With r2SCAN+D3(BJ)-ATM, we obtain for rhombohedral BaAs2B2O7 (R32, No. 155) a ΔHf of -2.31 eV per atom.
With LDA, we obtain for orthorhombic MoAl2 (Cmmm, No. 65) a volume per atom of 14.6 Å³/atom.
Calculations on chalcopyrite CdGeP2 (I-42d, No. 122) with r²SCAN yield an isotropic shear modulus μ (Hill approximation) of 39.22 GPa, a Young's modulus (Voigt–Reuss–Hill average) of 100.1 GPa, a C11 of 113.4 GPa, a C12 of 53.94 GPa and a C13 of 58.57 GPa.
With HSE03, we obtain for orthorhombic Co3Al2Ge2 (Immm, No. 71) (using the Co3Ga2Ge2 cell parameters) a density of states within about 0.2 eV of the Fermi energy of 0.307 states/eV per atom.
With CHGNet 0.3.0+D3(BJ) (machine-learned potential), we obtain for trigonal BaTiWO6 (P312, No. 149) a bulk modulus B0 of 75 GPa.
With MACE-MPA-0 (machine-learned potential), we obtain for hexagonal La2O (P6_3mc, No. 186) a ΔHf of -1.83 eV per atom.
With r²SCAN, we obtain for hexagonal K2HfH6 (P-62m, No. 189) a static dielectric constant ε0 of 6.9.
With r²SCAN, we obtain for orthorhombic CaGeO3 perovskite (+0.5% uniaxial strain parallel to [001]) a strain energy per atom of 0.219 meV per atom and an applied uniaxial stress (σ > 0 for tension) of 1.373 GPa.
Calculations on wurtzite CdO (P6_3mc, No. 186) with HSE yield a calculated band gap of 0.88 eV. Measurements on CdO (Fm-3m) find a band gap of 0.8 eV.
Calculations on hexagonal TaAuCo (P6_3/mmc, No. 194) with r²SCAN yield a frequency of the lowest Γ-point optical mode (negative values denote imaginary frequencies) of -69.99 1/cm.
Calculations on marcasite-type RuN2 (uniaxial ε_[001] = +4.5%, ε⊥ = 0) with r²SCAN yield a strain energy per atom of 23.91 meV per atom and an applied uniaxial stress (σ > 0 for tension) of 17.93 GPa.
Calculations on Ti2VB6 (P6/mmm) with LDA yield a ΔHf of -1.03 eV per atom.
Calculations on MgLaY (I4mm) with PET-OMat-S (machine-learned potential) yield a ΔHf of -0.05 eV per atom.
With MS-B86bl, we obtain for hexagonal Ba2Ga3Si (P6/mmm, No. 191) a volume per atom of 28.2 Å³/atom.
With GGA-PBEsol, we obtain for monoclinic YIn2Te2S2 (Cm, No. 8) a calculated band gap of 0.00 eV.
Calculations on Ir3WO8 (Immm) with HSE yield a density of states within about 0.4 eV of the Fermi energy of 0.102 states/eV per atom, an electron spin polarization in an energy window around EF of -22.08 % and a highest spin magnetic moment among all atomic sites of 0.330 μB.
With r²SCAN, we obtain for rock-salt GaN (+2% uniaxial strain parallel to [001]) a frequency of the lowest Γ-point optical mode (negative values denote imaginary frequencies) of 142.1 1/cm and a phonon thermal conductivity perpendicular to the c-axis at 300 K of 10.02 W/(m K). Experiment gives GaN (P63mc) a thermal conductivity of 2 W/(cm K) (single crystal, 1e+18 carriers per cm³, in the basal plane, 298 K, n-type, laser flash).
With GGA-PBEsol, we obtain for monoclinic HfZrSn2S8 (C2/m, No. 12) a ΔHf of -0.95 eV per atom.
With rev-vdW-DF2, we obtain for cubic Mg3Y (Pm-3m, No. 221) a density of states within about 0.2 eV of the Fermi energy of 0.912 states/eV per atom and a mean carrier speed at the Fermi energy of 4.437 10⁵ m/s.
Calculations on AgIn2AsTe2 (I-4m2) with HSE yield a calculated minimum direct energy gap of 0.511 eV.
Calculations on rhombohedral AcKSe2 (R-3m, No. 166) with r²SCAN yield a volume per atom of 34.7 Å³/atom.
Calculations on rhombohedral B4N2PAs (R3m, No. 160) (+1.6% uniaxial strain parallel to [11-20]) with SevenNet-l3i5 (machine-learned potential) yield a frequency of the lowest Γ-point optical mode (negative values denote imaginary frequencies) of 136.7 1/cm.
With WC, we obtain for tetragonal Cu2InBSe4 (I-4, No. 82) a volume per atom of 20.2 Å³/atom.
Calculations on orthorhombic Sr2SiO4 (Fddd, No. 70) with PBE0+SOC yield a Debye temperature ΘD from the average sound velocity of 382.7 K.
Calculations on rock-salt HfC (Fm-3m) with GGA-PBEsol yield a highest phonon frequency at q = 0 for the cell used in the calculation of 586.9 1/cm, a Poisson's ratio (Hill) of 0.199, an aggregate compressional wave velocity VP of 6.290 km/s, a transverse wave speed cT in a polycrystalline solid of 3.856 km/s and a Debye temperature ΘD from the average sound velocity of 550.4 K. Measurements on it find a Poisson's ratio of 0.17 (rock salt) and a Debye temperature of 552 K (NaCl type, from elastic constants).
Calculations on rhombohedral double perovskite Ba2BiSbO6 (using the Sr2BiSbO6 cell parameters) with HSE yield a calculated band gap of 3.09 eV.
With LDA, we obtain for AlIn3N2PAs (Pm) a density of states within about 0.4 eV of the Fermi energy of 0.116 states/eV per atom.
Calculations on tetragonal Al4P3As (I-42m, No. 121) (uniaxial ε_[001] = +2.4%, ε⊥ = 0) with r²SCAN yield a mean NN distance of 2.399 Å, a shortest center-to-vertex distance in the P coordination polyhedron of 2.388 Å and a first-shell P bond distance (max.) of 2.397 Å.
Calculations on orthorhombic RuNiCu2Al4 (Pmmm, No. 47) with BEEF-vdW yield a volume per atom of 13.2 Å³/atom.
With r²SCAN, we obtain for rhombohedral AuGeAs (R3m, No. 160) (using the AuSiAs cell parameters) a calculated band gap of 0.54 eV.
Calculations on NbMoAl10 (P312) with r²SCAN yield a room-temperature resistivity of 23.5 μΩ-cm.
With PET-MAD-S 1.6 (machine-learned potential), we obtain for trigonal CdZnSeTe (P3m1, No. 156) (ε_biax = -3% in the (0001) plane) (remark: without LO-TO splitting) a maximum zone-center phonon frequency (no LO-TO splitting) of 226 1/cm.